Computed values

At the EAM (force field) level, FeCoNi₂ (Pmma) shows an incompressibility of 160 GPa.
According to rev-vdW-DF2, GaB4N3As2 (Cm) has a cell volume per atom of 13.5 Å^3/atom.
At the LDA+SOC level, CsCl-type NbRu shows a computed band gap Eg of 0.00 eV.
At the rigid-ion Morse (force field) level, MgCo2O3 (P3m1) (remark: not the ground state) shows an arithmetic mean of the Voigt and Reuss shear moduli of 31.98 GPa, an E_VRH of 88.06 GPa, an elastic stiffness c11 of 183.4 GPa, an elastic stiffness c12 of 95.01 GPa, an elastic stiffness c13 of 78.91 GPa and an elastic stiffness c33 of 199.7 GPa.
According to PBE, CuPt-type In₀.₅Ga₀.₅As ((0001)-plane biaxial strain: -0.5%) (remark: without LO-TO splitting) has a maximum zone-center phonon frequency (no LO-TO splitting) of 236 1/cm.
According to PBE, ordered Sc₀.₅In₀.₅N (P4/nmm) has an elastic stiffness c13 of 122.6 GPa, an elastic stiffness c33 of 279.6 GPa, an elastic stiffness c44 of 130.7 GPa, a Hill-averaged Poisson ratio of 0.238, an isotropic aggregate VP of 7.170 km s⁻¹ and an aggregate shear-wave velocity VS of 4.203 km s⁻¹.
According to PBEsol, ordered Cd₀.₅Hg₀.₅S (P3m1) has an arithmetic mean of the Voigt and Reuss shear moduli of 16.46 GPa, an E_VRH of 45.29 GPa, an elastic stiffness c11 of 84.75 GPa, an elastic stiffness c12 of 52.96 GPa and an elastic stiffness c13 of 44.33 GPa.
According to r2SCAN, NbRh (Pmma) ([010]–[100] shear strain: +1.5%) has a D(E) averaged from about 0.2 eV below to about 0.2 eV above EF of 0.947 states/eV per atom, a mean Fermi velocity ⟨vF⟩ of 4.194 10⁵ m/s, a ΔE vs. the undeformed cell of 0.605 meV/atom and a shear stress of 0.829 GPa.
At the PET-OMat-S (machine-learned potential) level, NaMnO2 (P-1) (+1% uniaxial strain along [001]) shows a ΔE vs. the undeformed cell of 0.525 meV/atom and a tension-positive uniaxial stress of 1.442 GPa.
At the PET-MAD-S 1.6 (machine-learned potential) level, Y₃Ga₂Al₃N₈ (P3m1) shows a heat of formation of -1.23 eV atom⁻¹.
According to PBE, Mg₂Hg₃Zn₃S₈ (P3m1) has a cell volume per atom of 23.4 Å^3/atom.
At the PBE level, Al4AsN3 (P-43m) shows a heat of formation of -0.79 eV atom⁻¹.
At the optB88-vdW level, MnCo₂Ni (P4/mmm) shows a D(E) averaged from about 0.2 eV below to about 0.2 eV above EF of 1.613 states/eV per atom, a mean Fermi velocity ⟨vF⟩ of 2.166 10⁵ m/s, a spin polarization near EF of 36.84 % and a maximum atom-resolved spin moment of 2.341 μB.
At the PBE level, FeNiF4 (Cmmm) shows a D(E) averaged from about 0.2 eV below to about 0.2 eV above EF of 0.696 states/eV per atom, a spin polarization near EF of 0.01 % and a maximum atom-resolved spin moment of 3.463 μB.
According to LDA, rocksalt GeTe has a cell volume per atom of 25.1 Å^3/atom. As measured, it has a volume of 27.27 Å³/atom (diffraction).
At the PBE level, LiNbS₃ (R3c) (remark: doubtful: the cell is unstable against strain in DFT) shows an elastic stiffness c11 of 78.73 GPa, an elastic stiffness c12 of 30.61 GPa, an elastic stiffness c13 of 28.77 GPa, an elastic stiffness c33 of 77.54 GPa and an elastic stiffness c44 of -2.92 GPa.
At the HSE06@PBE level, In₄AlGa₃P₆As₂ (Pm) (-2.4% (001) biaxial strain, out-of-plane dimension fixed) shows a computed minimum vertical band gap of 0.992 eV.
According to PET-OMat-S (machine-learned potential), dhcp Pd ((0001)-plane biaxial strain: +3%) has a lowest ω_opt(Γ) (< 0 if imaginary) of 60.07 1/cm.
At the PBEsol level, Sn₂Si₄C₅Ge (P3m1) ((10-10)-plane biaxial strain: +2.4%) shows a D(E) averaged from about 0.4 eV below to about 0.4 eV above EF of 0.166 states/eV per atom, a ΔE vs. the undeformed cell of 14.29 meV/atom and a mean in-plane stress (negative in compression) of 7.122 GPa.
At the WC level, Na₂Cu₂SeTe (P4mm) shows a cell volume per atom of 20.4 Å^3/atom.
At the PBE level, ZnIn₂S₂Se₂ (Cmm2) shows a harmonic average of the effective mass of holes over crystal directions of 0.332 m_e.
At the PBE+D3(BJ) level, TaNbS₂Se₂ (P3m1) shows a cell volume per atom of 20.1 Å^3/atom.
According to PBEsol, SnPb4Ge5 (Imm2) has a D(E) averaged from about 0.2 eV below to about 0.2 eV above EF of 0.143 states/eV per atom.
According to optB88-vdW, ZrNb₃C₄ (R-3m) has a D(E) averaged from about 0.2 eV below to about 0.2 eV above EF of 0.325 states/eV per atom.
At the PET-OMAD-S (machine-learned potential) level, B20 CoSi (P213) (+1% biaxial strain in the (001) plane) shows a lowest ω_opt(Γ) (< 0 if imaginary) of 177.0 1/cm.
According to PBE+D3(BJ), WPBr (P-6m2) has a heat of formation of 0.12 eV atom⁻¹.
According to SevenNet-l3i5 (machine-learned potential), ordered Ge₀.₁Si₀.₉ (I-4m2) has a heat of formation of 0.01 eV atom⁻¹.
At the PET-MAD-S 1.6 (machine-learned potential) level, Be₂Cd₂SeTe₃ (R3m) shows an arithmetic mean of the Voigt and Reuss shear moduli of 22.95 GPa, an E_VRH of 59.30 GPa, an elastic stiffness c11 of 76.40 GPa, an elastic stiffness c12 of 28.78 GPa, an elastic stiffness c13 of 28.82 GPa and an elastic stiffness c33 of 105.5 GPa.
According to PBEsol, rock-salt AgF (Fm-3m) (remark: doubtful) has a D(E) averaged from about 0.2 eV below to about 0.2 eV above EF of 0.228 states/eV per atom.
At the GW (G0W0@PBE) level, rocksalt CsCl (uniaxial strain ∥ [110]: +2%) shows a computed minimum vertical band gap of 7.585 eV. When unstrained CsCl (Pm-3m) is measured, the band gap is 8.4 eV (approximate, exciton absorption not clearly separated, optical absorption).
According to rSCAN, a freestanding sheet of SnO₂ (ΔL/L0 = +2% along the in-plane direction orthogonal to a shortest lattice vector, other dimensions clamped) has an E_vac − E_VBM of 8.73 eV.
At the rev-vdW-DF2 level, Sb₂Te₃ (R-3m) (under an applied pressure of 2 GPa) shows a cell volume per atom of 32.1 Å^3/atom. As measured, Sb2Te3 (R-3m) at ambient pressure has a volume of 31.97 Å³/atom (302 K, diffraction).